Simulation summary

Calculations on oxygen-site chlorine in rhombohedral LaTiO$_3$ (No. 167) (1 in 18) with DFT (LDA) (remark: doubtful: it includes the strain energy of another functional's geometry) yield a ΔE$_{sub}$ of 4.63 eV.

With r2SCAN+rVV10, we obtain for K2MnH6 (Fm-3m) a largest local spin magnetic moment μ$_{spin}$ of 2.569 μ_B.

With DFT (PBEsol), we obtain for a (010)-oriented slab of MgIn$_3$Sn$_2$ (about 14 Å thick (on the ordered crystal's own axes), with Ga for the outermost Sn) a nearest-neighbor distance averaged over all atoms of 3.096 Å, a distance between the outermost atomic planes of 11.69 Å and a substituent–host nearest-neighbor distance in the film of 2.949 Å.

Calculations on cubic TiIrZnGa (No. 216) with DD-r2SCANH yield a calculated maximum gap around the Fermi energy of 0.563 eV and a calculated E$_{LUMO}$ − E$_{HOMO}$ of 0.563 eV.

With DFT (PBEsol), we obtain for monoclinic Rb$_2$Ga$_2$As$_2$O (No. 12) a V/N of 24.0 A^3/atom.

With PET-OMat-S (machine-learned potential), we obtain for monoclinic TiGe$_2$ (No. 11) a V/N of 16.4 A^3/atom. Experiment gives TiGe2 (Fddd) a volume of 15.97 Å³/atom (diffraction).

With r2SCAN-L, we obtain for the neutral phosphorus vacancy in rhombohedral BaHfP$_2$ (No. 166) (28-atom cell) a near-Fermi-level density of states (DOS, window half-width ≈ 0.4 eV) of 0.327 states/eV per atom.

Calculations on hexagonal Ca$_3$Sn (No. 194) with DFT (PBEsol) yield a bulk modulus K of 32 GPa.

With hybrid DFT (HSE06), we obtain for tetragonal Ga$_2$Al$_2$B$_3$As$_7$ (No. 119) a calculated maximum gap around the Fermi energy of 1.331 eV and a calculated E$_{LUMO}$ − E$_{HOMO}$ of 1.331 eV.

With PET-OMat-S (machine-learned potential), we obtain for tetragonal CoPdNi$_2$ (110) (No. 123) (3.6 Å film) an E$_{surf}$ of 2.00 J/m^2.

With DFT (r2SCAN), we obtain for a neutral antimony antisite on the phosphorus site in rhombohedral Al$_4$PAsSb$_2$ (No. 160) (32-atom cell) a mean radial displacement of the defect's first coordination shell (positive outward) of 0.176 Å and a maximum host-atom displacement Δr$_{max}$ of 0.256 Å.

Calculations on copper-site gold in trigonal Ni$_3$CuAl$_6$ (No. 156) (1 in 4) with hybrid DFT (HSE06) yield a near-Fermi-level density of states (DOS, window half-width ≈ 0.4 eV) of 0.179 states/eV per atom.

Calculations on tetragonal NaMg$_2$InSe$_4$ (100) (No. 121) (12.5 Å film) with PBEsol+D3 yield an E$_{vac}$ − E$_{CBM}$ of 4.13 eV.

With r2SCAN+SOC, we obtain for palladium-site cadmium (next to 7 Ga, 1 Hf and 6 Pd) in trigonal HfPd$_3$Ga$_2$ (No. 164) (1 in 18) a near-Fermi-level density of states (DOS, window half-width ≈ 0.4 eV) of 0.427 states/eV per atom.

With TASK, we obtain for the (101) surface of YB2C2 (I4/mcm) (10.6 Å film) an E$_{vac}$ − E$_F$ of 2.47 eV.

Calculations on orthorhombic Hf$_2$TiNi$_2$ (No. 71) with PET-OMat-S (machine-learned potential) yield a polycrystalline shear modulus in the Voigt-Reuss-Hill approximation of 31.36 GPa, a Hill-averaged Young's modulus of 87.28 GPa, a Voigt-Reuss-Hill Poisson ratio ν$_{VRH}$ of 0.392, a polycrystalline longitudinal sound velocity of 4.105 km/s, a transverse wave speed c$_T$ in a polycrystalline solid of 1.732 km/s and a Debye temperature Θ$_D$ from the average sound velocity of 228.6 K.